## PdBrF in P21
hybrid DFT (HSE06) results
calculated Eg (direct): 2.30 eV

## Ba2HgAs2 (barium mercury arsenide) in Cmc2_1
r2SCAN+rVV10 results
density ρ: 6.45 g/cm^3
energy relative to competing phases: -29 meV per atom
cohesive energy (E_coh): 3.36 eV per atom

## Zr2AlSi2 (zirconium aluminum silicide) in P4/mbm
DFT (PBE) results
total magnetic moment per atom: 0.00 μB/atom

## La3Pd5Si (lanthanum palladium silicide) in Imma
DFT (r2SCAN) results
total magnetic moment per atom: 0.00 μB/atom

## Co3TaMo4N8 (cobalt tantalum molybdenum nitride) in P6_3/mmc
DFT (r2SCAN) results
enthalpy of formation: -0.49 eV per atom

## RbLiF2 (rubidium lithium fluoride) in C2/c
an optimally tuned hybrid with spin-orbit coupling results
calculated band gap: 12.02 eV

## Bi2ClCsF6 in P-3m1
hybrid DFT (HSE06) results
calculated band gap: 5.87 eV

## ScNbO4 (scandium niobium oxide) in Pnc2
r2SCAN+U results
enthalpy of formation: -3.44 eV per atom

## B3 CaSe
DFT (r2SCAN) results
calculated band gap: 3.70 eV
lab value: CaSe (Fm-3m): band gap 3.85 eV

## MoAlSi (molybdenum aluminum silicide) in P3_112
DFT (r2SCAN) results
enthalpy of formation: -0.41 eV per atom

## Cs2Tl5SbF10 in Cm
r2SCAN+rVV10 results
density ρ: 6.70 g/cm^3
cohesive energy (E_coh): 3.65 eV per atom

## Y-Pt-Au-Bi compound Y2PtAuBi2 in P-4m2, spin-restricted
DFT (r2SCAN) results
V/N: 26.2 Å^3/atom

## TlMn3AlO8 in Cm
hybrid DFT (HSE06) results
calculated Eg (direct): 1.90 eV

## Ta-Ga compound TaGa4 in Im-3m
DFT (r2SCAN) results
calculated band gap: 0.00 eV

## Ba2CoNbO6 (barium cobalt niobium oxide) in C2/m
r2SCAN+U results
V/N: 13.8 Å^3/atom

## Li5InO4 (lithium indium oxide) in Fmmm
DFT (r2SCAN) results
V/N: 10.2 Å^3/atom

## NaAlS2 in I-42d
hybrid DFT (HSE06) results
calculated band gap: 4.80 eV

## VF2 (vanadium fluoride) in P2_12_12, transition: Néel
r2SCAN+U fit to orders results
mean-field Néel temperature T_N from energy mapping: 174 K
Curie–Weiss temperature ΘCW from exchange parameters fitted to magnetic orderings: -146 K
lab value: VF2 (rutile, P42/mnm): Curie-Weiss temperature -90 K (magnetic susceptibility)

## HfNiOs2 in P4/mmm
DFT (r2SCAN) results
calculated band gap: 0.00 eV

## Li13N3S2 in Amm2
hybrid DFT (HSE06) results
calculated band gap: 2.37 eV

## NaEuPO4 in Ama2
r2SCAN+U, with Eu²⁺ and U = 5 eV results
lowest empty 4f level in r2SCAN+U: 12.6 eV
position of the highest occupied 4f level (r2SCAN+U): 2.2 eV

## K2NaVF6 in Fm-3m
DFT (r2SCAN) results
density ρ: 3.10 g/cm^3
energy relative to competing phases: -39 meV per atom
cohesive energy (E_coh): 4.49 eV per atom

## CsAgI2 (cesium silver iodide) in I4/mcm
r2SCAN+rVV10 results
density ρ: 5.33 g/cm^3
energy relative to competing phases: 6 meV per atom
cohesive energy (E_coh): 2.75 eV per atom

## W-Ir-Pt compound WIrPt2 in Pmmn
DFT (r2SCAN) results
enthalpy of formation: -0.23 eV per atom

## Na2CuFe2O6 in C2
DFT (r2SCAN) results
enthalpy of formation: -1.43 eV per atom

## FeAs in P4/nmm
DFT (r2SCAN) results
V/N: 21.1 Å^3/atom
lab value: FeAs (Pnma): volume 13.81 Å³/atom (diffraction)

## I2Pd2Se in I4_1/amd
DFT (r2SCAN) results
total magnetic moment per atom: 0.00 μB/atom

## LiNbO3 (lithium niobium oxide) in Cmme
DFT (r2SCAN) results
total magnetic moment per atom: 0.00 μB/atom

## FeO4P in Cc
r2SCAN+U results
density ρ: 2.90 g/cm^3
energy relative to competing phases: 28 meV per atom
lab value: FeO4P (α, trigonal, P3121): density 3.05 g/cm³ (298 K, average of several determinations, X-ray crystal structure)

## Cs3AuS2 (cesium gold sulfide) in R-3c
DFT (r2SCAN) results
V/N: 40.6 Å^3/atom

## Co2V2O7 (cobalt vanadium oxide) in C2/m
r2SCAN+U results
enthalpy of formation: -1.98 eV per atom

## LiYCoH5 (lithium yttrium cobalt hydride) in P4/nmm
DFT (r2SCAN) results
total magnetic moment per atom: 0.00 μB/atom